Computed values

| compound | symmetry | system | theory | remark | result | experiment |
|---|---|---|---|---|---|---|
| ordered AlP0.8Sb0.2 | Cm | at the lattice parameters of Ga5P4Sb | HSE | - | calculated smallest direct gap 1.399 eV | - |
| B2NP | Pmc21 | (100)-plane biaxial strain: -3.6% | r²SCAN | - | energy relative to the unstrained cell 49.79 meV/atom; mean in-plane stress, positive in tension -26.64 GPa | - |
| MgZnCd5Te7 | Cm | - | HSE12 | - | calculated smallest direct gap 2.064 eV | - |
| MgZnGeS4 | I-4 | at the lattice parameters of CdZnGeS4 | HSE | - | calculated band gap 3.50 eV | - |
| Cs2RbTlCl4 | I4/mmm | +1% [001] uniaxial strain | GGA-PBEsol | - | volume 37.6 Å³ per atom | - |
| B2 VRu | - | (111)-plane biaxial strain: -2% | r²SCAN | - | density of states within about 0.2 eV of the Fermi level 1.488 states/eV per atom; mean Fermi velocity 3.245 10⁵ m/s; energy relative to the unstrained cell 13.87 meV/atom; mean in-plane stress, positive in tension -8.675 GPa | - |
| CuIn2PSe2 | I-4m2 | external pressure of 2 GPa | r²SCAN | - | lattice constant a 4.111 Å; lattice constant c 17.22 Å; density 5.500 g/cm³; mean distance to the nearest neighbour 2.464 Å; shortest distance from P to its first shell of neighbours 2.526 Å; longest distance from P to its first shell of neighbours 2.526 Å | - |
| NbCo2 | Immm | - | SOGGA | - | net magnetic moment 0.50 μB per atom | - |
| BaVNiP2 | I-4m2 | (110)-plane biaxial strain: +1.6% | GGA-PBEsol | - | density of states within about 0.2 eV of the Fermi level 0.455 states/eV per atom; spin polarisation near the Fermi level 51.31 %; largest spin moment on one atom 0.883 μB; energy relative to the unstrained cell 4.773 meV/atom; mean in-plane stress, positive in tension 2.476 GPa | - |
| SnPtO4 | I41md | - | GGA-PBEsol | - | calculated smallest direct gap 0.778 eV | - |
| Mn2FeGa | F-43m | -3% biaxial strain in the (001) plane | HSE12 | doubtful | volume 15.6 Å³ per atom | - |
| GaAl3N4 | P-4m2 | -1.2% biaxial strain in the (001) plane | HSE | - | calculated band gap 4.40 eV | Al0.75Ga0.25N (alloy, wurtzite, P63mc): band gap = 5.25 eV (film, 300 K, deep-UV photoluminescence) |
| FrAg4Br5 | Immm | - | PBEsol0 | - | calculated smallest direct gap 2.488 eV | - |
| Al2In2N2PAs | Pmm2 | (100)-plane biaxial strain: +1% | r²SCAN+D4 | - | density of states within about 0.2 eV of the Fermi level 0.129 states/eV per atom | - |
| HfCuP | P-6m2 | - | HISS+SOC | - | calculated band gap 0.00 eV | - |
| AgCuF6 | P312 | - | SCAN+rVV10 | doubtful: the run may have ended in a false, metastable or unconverged electronic or spin state | largest spin moment on one atom 0.001 μB | - |
| K2AuCl4 | P4/mmm | - | GGA-PBEsol | - | shear modulus (Hill average) 7.64 GPa; Young's modulus (Hill average) 19.33 GPa; elastic constant C11 27.43 GPa; elastic constant C12 8.68 GPa; elastic constant C13 7.10 GPa; elastic constant C33 23.47 GPa | - |
| Li5AgH4At2 | C222 | - | GGA-PBEsol | without LO-TO splitting | highest zone-center phonon frequency 907 cm⁻¹ | - |
| RbKN2F | C2/m | - | PET-MAD-S 1.6 (machine-learned potential) | - | volume 19.9 Å³ per atom | - |
| Ca4ClF7 | Pm | - | GGA-PBEsol | - | calculated smallest direct gap 5.895 eV | - |
| BiPTe2S | P2/m | - | MS1 | - | calculated band gap 0.22 eV | - |
| Al4Ga4P3As4Sb | Pm | - | PBEsol+D3 | - | hole mass (harmonic mean over directions) 0.222 m_e | - |
| MgCd2HgS4 | Pm | +1.2% [001] uniaxial strain | r²SCAN | - | volume 24.9 Å³ per atom | - |
| ZrAuIn | P63mc | - | HSE12s | - | lowest optical phonon at the zone centre (negative if imaginary) 67.70 cm⁻¹ | - |
| KCoO2 | P4/nmm | -1% biaxial strain in the (001) plane | LDA+U | not the ground state | largest spin moment on one atom 2.998 μB | - |
| dehydroxylated pyrophyllite (Al2Si4O11) | P-1 | +0.75% uniaxial strain along [010] | rVV10 | - | volume 13.2 Å³ per atom | unstrained Al2Si4O11 (P-1): volume = 13.06 Å³/atom (diffraction) |
| ScHfN | P-6m2 | - | LDA (VWN) | - | density of states within about 0.2 eV of the Fermi level 0.390 states/eV per atom | - |
| CrReNi8 | P4/m | - | HSE | - | formation energy 0.28 eV per atom | - |
| TiFe | Cmmm | on the lattice of MnFe | GGA-PBEsol | without LO-TO splitting | highest zone-center phonon frequency 406 cm⁻¹ | - |
| Sn5C | P3m1 | - | r²SCAN | - | resistivity times mean free path, ρλ (along c) 88.20 10⁻¹⁶ Ω m² | - |
| rutile NbO2 | P42/mnm | - | r²SCAN | - | volume 11.8 Å³ per atom | NbO2 (I41/a): volume = 11.72 Å³/atom (diffraction) |
| Ir5RhSi4 | C2/m | - | r²SCAN | - | lowest optical phonon at the zone centre (negative if imaginary) 81.81 cm⁻¹ | - |